Simulation summary

Crystal & Symmetry & Case & experiment & Functional & Volume [Å³ per atom] \\
\hline
Ba5Ta2O10 & Cm & - & - & r²SCAN & 16.4 \\
1T-MoS2 & - & - & MoS2 (R3m): volume 17.61 Å³/atom (diffraction) & r2SCAN+D4 & 18.0 \\
NiAuSn2 & P-3m1 & - & - & r²SCAN & 19.5 \\
HeV10Si4 & I422 & ISPIN = 1 & - & r²SCAN & 13.4 \\